With BEEF-vdW, we obtain for NbFeCoSi (F-43m) a total magnetic moment per atom of 0.50 Bohr magnetons per atom.
With optB88-vdW, we obtain for WNiO4 (#13) (remark: not the ground state) a total magnetic moment per atom of 0.33 Bohr magnetons per atom.
With optB88-vdW+SOC, we obtain for AlMn2B2 MAB phase a total magnetic moment per atom of 0.11 Bohr magnetons per atom.
With LDA, we obtain for Heusler Co2FeGe a total magnetic moment per atom of 1.20 Bohr magnetons per atom. As measured, it has a saturation moment per atom of 1.425 μB (full-Heusler).
Calculations on Heusler MnCo2Sb with r²SCAN+SOC yield a total magnetic moment per atom of 1.50 Bohr magnetons per atom.
With r²SCAN, we obtain for Mn3Nb2Sc (#123) (remark: doubtful: the run may have ended in a false, metastable or unconverged electronic or spin state) a total magnetic moment per atom of 0.34 Bohr magnetons per atom.
Calculations on Sc3Co2Ni (P4/mmm) with PBEsol yield a total magnetic moment per atom of 0.11 Bohr magnetons per atom.
With mTASK, we obtain for InNdOSe2 (#129) a total magnetic moment per atom of 0.59 Bohr magnetons per atom.
With PBE0, we obtain for MoF3 (R-3c) (remark: not the ground state) a total magnetic moment per atom of 0.75 Bohr magnetons per atom.
Calculations on PrSeF (P4/nmm) with mBEEF yield a total magnetic moment per atom of 0.67 Bohr magnetons per atom.
Calculations on ZnAgCoSc (#44) with HSE06 yield a total magnetic moment per atom of 0.31 Bohr magnetons per atom.
With OFR2, we obtain for PdFe (#141) a total magnetic moment per atom of 1.66 Bohr magnetons per atom. When Fe0.5Pd0.5 (alloy, Fm-3m) is measured, the saturation moment per atom is 1.604 μB.
Calculations on Re3S3SeTe2 (#8) with r²SCAN yield a total magnetic moment per atom of 0.11 Bohr magnetons per atom.
Calculations on Co2WVZr2Si4 (#21) with AM05 yield a total magnetic moment per atom of 0.31 Bohr magnetons per atom.
With HSE06, we obtain for GeRu2O6 (#162) a total magnetic moment per atom of 0.44 Bohr magnetons per atom.
With LDA, we obtain for CrCuTe4 (P2/m) (on the lattice of CrAuTe4) a total magnetic moment per atom of 0.46 Bohr magnetons per atom.
With LDA, we obtain for AlNi2Pd (#123) (P = 5 GPa) a total magnetic moment per atom of 0.03 Bohr magnetons per atom.
Calculations on Mn3BeO6 (#146) with HSE06 yield a total magnetic moment per atom of 0.10 Bohr magnetons per atom.
Calculations on AlCo5 (#38) with BLYP yield a total magnetic moment per atom of 1.13 Bohr magnetons per atom.
With HISS, we obtain for Co4Cr3Ge2 (#164) (remark: doubtful: the cell isn't fully relaxed) a total magnetic moment per atom of 2.14 Bohr magnetons per atom.
With BLYP, we obtain for Al2TiInSb4 (#82) a total magnetic moment per atom of 0.13 Bohr magnetons per atom.
With MS-B86bl, we obtain for ReFeB2 (Amm2) (on the lattice of MnFeB2) a total magnetic moment per atom of 0.38 Bohr magnetons per atom.
With r²SCAN+SOC, we obtain for MnAl2 (P4/mmm) (on the lattice of MnGa2) a total magnetic moment per atom of 0.62 Bohr magnetons per atom.
With r²SCAN, we obtain for Pt2PdFe (#123) a total magnetic moment per atom of 1.16 Bohr magnetons per atom.
With TM, we obtain for AuLiNi6Pt4 (#139) (cell parameters taken from Pt4Pd6LiAu) a total magnetic moment per atom of 0.47 Bohr magnetons per atom.
Calculations on TaFeO4 (#119) ((001) in-plane biaxial strain of -3.6%, no out-of-plane cell relaxation) with PBEsol yield a total magnetic moment per atom of 0.00 Bohr magnetons per atom.
With PBEsol, we obtain for Pb2RuBaO6 (#148) (cell parameters taken from CaRuPb2O6) a total magnetic moment per atom of 0.11 Bohr magnetons per atom.
Calculations on TaNiAl (P-6m2) (on the lattice of TaNiGa) with LDA yield a total magnetic moment per atom of 0.00 Bohr magnetons per atom.
With r²SCAN0, we obtain for IrLa6O12 (#148) a total magnetic moment per atom of 0.16 Bohr magnetons per atom.
Calculations on rhombohedral FeBiO3 (#161) (-2% equibiaxial strain in (0001)) with LDA+U yield a total magnetic moment per atom of 0.00 Bohr magnetons per atom. In experiments on FeBiO3 (perovskite), the saturation moment per atom is 0.01 μB (in a saturating field, 5 K, weak ferromagnetism of canted antiferromagnet, epitaxial film, SQUID magnetometry).
Calculations on CdNi5 (#123) with PBEsol yield a total magnetic moment per atom of 0.39 Bohr magnetons per atom.
Calculations on Al2FeMn (#123) (+2% equibiaxial strain in (100)) with HSE06 yield a total magnetic moment per atom of 1.48 Bohr magnetons per atom. When unstrained Al2FeMn (alloy, Pm-3m) is measured, the saturation moment per atom is 0.4725 μB (5 K, vibrating sample magnetometry).